With PBE, we obtain for a neutral vacancy on the Pb sublattice in Pb₂TiTaO₆ (P4/mmm) (supercell of 30 atoms) a density of electronic states g(E) within roughly 0.4 eV on either side of the Fermi level of 0.154 states/eV per atom.

With PBEsol, we obtain for CrPAs(100) (C2/m) (film thickness 7.3 Å) (remark: doubtful) a density of electronic states g(E) within roughly 0.2 eV on either side of the Fermi level of 0.708 states/eV per atom.

With LDA, we obtain for B incorporated on the Ge sublattice (next to 4 Ge) in SnGe₃ (Pmn2₁) (x_B = 16.7%) a density of electronic states g(E) within roughly 0.4 eV on either side of the Fermi level of 0.213 states/eV per atom.

With PBEsol, we obtain for HfSiO4 (Cmmm) a lattice parameter a of 6.330 Å, a unit cell dimension b of 6.502 Å, a c-axis lattice parameter of 2.945 Å, a calculated density of 7.414 g/cc, a ⟨dNN⟩ of 1.848 Å and an average nearest-neighbor distance around Hf (CN = 6) of 2.049 Å. In the lab, HfSiO4 (hafnon, zircon type, I41/amd) shows a density of 7 g/cm³.

Calculations on Cu₂SnS₃ (Cc) with LDA yield a formation energy from the elements of -0.44 eV per atom. In the lab, it shows a formation enthalpy of -263.8 kJ/mol (powder, measured enthalpy of 2CuS + SnS reaction).

Calculations on Ba incorporated on the K sublattice (site 2 of 2) in K₂MoO₄ (P-1) (1 of 8 replaced) with r²SCAN yield a lattice parameter a of 6.091 Å, a unit cell dimension b of 6.923 Å, a c-axis lattice parameter of 7.473 Å, an average bond length at the dopant site (6 nearest neighbors) of 2.731 Å and a change in average atomic volume of 0.813 %.

With HSE06@PBE, we obtain for neutral Mo on the W site in WMoS₃Te (P3m1) (supercell of 24 atoms) a theoretical max. energy gap near EF of 0.872 eV and a theoretical energy gap between occupied and unoccupied states of 0.872 eV.

Calculations on BaCoFeAs₂(100) (I-4m2) (film thickness 3.9 Å) with PBEsol (remark: doubtful) yield a ⟨dNN⟩ of 2.473 Å, a distance between the top and bottom atomic planes of the slab of 3.232 Å and a closest atom–atom distance of 2.255 Å.

With HSE06@PBE, we obtain for HfSn3S8 (R-3m) a theoretical max. energy gap near EF of 1.590 eV and a theoretical energy gap between occupied and unoccupied states of 1.590 eV.

Calculations on ReSTe(001) (F-43m) (film thickness 15.0 Å) with LDA yield a work function Φ of 4.85 eV.

With PBE, we obtain for VNiSi(110) (F-43m) (film thickness 3.9 Å) (remark: doubtful) a density of electronic states g(E) within roughly 0.2 eV on either side of the Fermi level of 0.393 states/eV per atom and a spin polarization near EF of 63.02 %.

Calculations on WMoN₂(100) (Imm2) (film thickness 8.6 Å) with r²SCAN (remark: doubtful: it includes the strain energy of another functional's geometry) yield a surface energy γ of 1.97 J/m².

With PBE, we obtain for Cl incorporated on the S sublattice (next to 3 Cd and 1 Mn) in Cd₂MnS₃ (P3m1) (1 of 12 replaced) (remark: not the ground state) a lattice parameter a of 4.128 Å, a c-axis lattice parameter of 10.12 Å, an average bond length at the dopant site (4 nearest neighbors) of 2.735 Å and a change in average atomic volume of 1.050 %.

Calculations on neutral interstitial B in Na₃BN₂ (P2₁/c) (24-atom supercell, elemental reference states) with PBE+D3(BJ) (remark: doubtful: it includes the strain energy of another functional's geometry) yield an E_f of 2.54 eV.

With PBE, we obtain for TiGeO₄ (Cmmm) (remark: doubtful: it includes the strain energy of another functional's geometry) a formation energy from the elements of -2.29 eV per atom.

With PBE, we obtain for a (110) film of CoAl (about 8 Å thick, with Ru for the outermost Al) a theoretical band gap of 0.00 eV.

Calculations on Co₂NiRuSi₈ (Pmm2) with MACE-MPA-0 (machine-learned potential) yield a Voigt–Reuss–Hill shear modulus of 39.75 GPa, a Young's modulus (Voigt–Reuss–Hill average) of 110.9 GPa and an ω_max(Γ) of the simulation cell of 376.2 cm^-1.

With LDA, we obtain for a neutral In interstitial in In4PAs3 (Pmm2) (32-atom cell, from the pure elements) an E_f of 2.66 eV.

With PBEsol, we obtain for PbSn3O8 (Cmmm) a lattice parameter a of 6.815 Å, a unit cell dimension b of 6.835 Å, a c-axis lattice parameter of 6.531 Å, a calculated density of 7.547 g/cc, a ⟨dNN⟩ of 2.078 Å and a closest atom–atom distance of 2.064 Å.

With PBE+D3(BJ), we obtain for the (110) surface of CsCl-type CsBr (Pm-3m) (12.0 Å film) a theoretical band gap of 4.04 eV. Experiment gives bulk CsBr (Pm-3m) a band gap of 7.3 eV.

With LDA, we obtain for HfZr₃Se₈ (C222) a volume per atom of 24.4 Å3/atom.

Calculations on W incorporated on the Hf sublattice (next to 6 Hf, 2 Y and 4 Zr) in YHf₂Zr (Pmm2) (x_W = 25%) with PBEsol yield a density of electronic states g(E) within roughly 0.4 eV on either side of the Fermi level of 1.156 states/eV per atom.

With r²SCAN, we obtain for B2 MgAg (Pm-3m) a volume per atom of 17.9 Å3/atom. In the lab, MgAg (Pm-3m) shows a volume of 18.16 Å³/atom (diffraction).

With r²SCAN, we obtain for the (100) surface of HfTiSi2 (Pmn21) (5.5 Å film) (remark: doubtful: it includes the strain energy of another functional's geometry) a surface energy γ of 1.96 J/m².

With PBEsol, we obtain for Co₄Pt₃Pd (Cmmm) a lattice parameter a of 5.300 Å, a unit cell dimension b of 14.65 Å and a c-axis lattice parameter of 2.648 Å.

Calculations on Si₃Ge₃N₈ (C2) with PBEsol yield a calculated density of 4.714 g/cc, a ⟨dNN⟩ of 1.763 Å, a lattice parameter a of 9.365 Å, a unit cell dimension b of 6.638 Å, a c-axis lattice parameter of 6.576 Å and a lattice angle β of the conventional cell of 134.4 deg.

Calculations on Ga incorporated on the C sublattice in Cs₂PdC₂ (P-3m1) (1 of 12 replaced) with LDA yield a net magnetic moment of the simulation cell (spin only) of 1 Bohr magnetons and a maximum atom-resolved spin moment of 0.221 Bohr magnetons.

With PET-MAD-S 1.6 (machine-learned potential), we obtain for Sn₂Sc₂Te₅ (Cm) a bulk elastic modulus of 36 GPa.

Calculations on Ca incorporated on the Y sublattice in YRu₂Si₂ (I4/mmm) (1 of 5 replaced) with r²SCAN yield a lattice parameter a of 4.172 Å, a c-axis lattice parameter of 9.544 Å, an average bond length at the dopant site (18 nearest neighbors) of 3.231 Å and a change in average atomic volume of 0.379 %.

Calculations on Bi incorporated on the Te sublattice (site 3 of 4) in hexagonal GeSb₄Te₇ (P-3m1) (1 of 21 replaced) with PET-MAD-S 1.6 (machine-learned potential) (remark: doubtful: it includes the strain energy of another functional's geometry) yield a substitutional energy of 1.04 eV.

With rSCAN, we obtain for In9Al2GaN12 (P31m) (remark: doubtful: it includes the strain energy of another functional's geometry) a mixing energy relative to In₃AlN₄ and In₃GaN₄ in the P3m1 structure of -1.158 meV atom⁻¹.

With LDA, we obtain for neutral Ga on the As site in luzonite-type In₃GaAs₄ (P-43m) (supercell of 32 atoms) (remark: doubtful: the moment doesn't fit the electron count, so bands are partly filled on this k-mesh) a net magnetic moment of the simulation cell (spin only) of 0.844 Bohr magnetons and a maximum atom-resolved spin moment of 0.081 Bohr magnetons.